{"compound": "δ-tungsten mononitride", "system": "-0.75% biaxial strain parallel to (0001)", "experimental value": "unstrained WN (P-6m2): volume 10.23 Å³/atom (diffraction)", "method": "r2SCAN", "V/N [Å³/atom]": 10.2}